Within PET-OMat-S (machine-learned potential), rhombohedral Sc₄Pd₂AgIn [R3̄m, #166] (+0.5% isotropic strain within the (112̄0) plane) is found to have a cell volume per atom of 19.9 Å^3/atom.
Within r2SCAN, tetragonal UPdAs₂ [P4/nmm, #129] is found to have a cell volume per atom of 19.4 Å^3/atom.
rhombohedral La₆UO₁₂ [R3̄, #148] was studied in PET-MAD-S 1.6+D3(BJ) (machine-learned potential), where its cell volume per atom equals 16.3 Å^3/atom. In experiments on it, the volume is 16.62 Å³/atom (diffraction).
Within LDA, monoclinic BiSeBr [P2₁/m, #11] is found to have a cell volume per atom of 29.6 Å^3/atom.
Within PBEsol, rhombohedral BaLa₂Ir [R3̄m, #166] (-1% isotropic strain within the (0001) plane) is found to have a cell volume per atom of 37.9 Å^3/atom.
rhombohedral CoNiSe₃ [R3̄, #148] was studied in r2SCAN, where its cell volume per atom equals 16.9 Å^3/atom.
Within r²SCAN+rVV10, tetragonal Sr₆CTeCl₆ [P4/mmm, #123] is found to have a cell volume per atom of 31.1 Å^3/atom.
tetragonal Rh₈Co [I4/mmm, #139] (at 6 gigapascals) was studied in PET-OMat-S (machine-learned potential), where its cell volume per atom equals 13.4 Å^3/atom.
orthorhombic CuAlSTe [Pmm2, #25] was studied in r2SCAN, where its cell volume per atom equals 22.5 Å^3/atom.
Within PBEsol, tetragonal CoPt₃Al₁₂ [P4/mmm, #123] is found to have a cell volume per atom of 14.4 Å^3/atom.
hexagonal RbTe [P6̄2m, #189] (at 0.5 gigapascals) was studied in PBEsol, where its cell volume per atom equals 44.1 Å^3/atom.
SnCd3STe3 [P3m1] was studied in PBEsol, where its cell volume per atom equals 32.9 Å^3/atom.
Sr2ZnH6 [I4/mmm] was studied in r2SCAN, where its cell volume per atom equals 11.7 Å^3/atom.
Within r²SCAN+rVV10, tetragonal WCr₂PtC [P4/mmm, #123] (+1% isotropic strain within the (001) plane) is found to have a cell volume per atom of 12.8 Å^3/atom.
Within rVV10, AlN [Fm-3m] (-0.75% uniaxial strain along [001]) is found to have a cell volume per atom of 8.6 Å^3/atom. Experiment gives unstrained AlN (P63mc) a volume of 10.43 Å³/atom (diffraction).
orthorhombic Cr₃B₄ [Immm, #71] was studied in MACE-MPA-0 (machine-learned potential), where its cell volume per atom equals 7.9 Å^3/atom. In experiments on it, the volume is 8.20 Å³/atom (diffraction).